1. orthorhombic perovskite MgGeO3: LAK (remark: doubtful: it includes the strain energy of another functional's geometry) formation energy -2.3 eV/atom; vs observed: MgGeO3 (phase not stated): formation enthalpy -1208.3 kJ/mol (298 K)
2. Ta5Si3 (#69), neutral tantalum vacancy (VTa) (4-fold site), 32-atom cell, Si-rich: GGA-PBEsol formation energy 1.7 eV
3. TiSnS4 (#156), antimony at the tin position (SbSn), 1 in 4: DFT-LDA (remark: doubtful: it includes the strain energy of another functional's geometry) substitution energy 1.0 eV
4. Pt (Fm-3m): DFT-LDA volume 15 Å³/atom; vs observed: volume 15.09 Å³/atom (diffraction)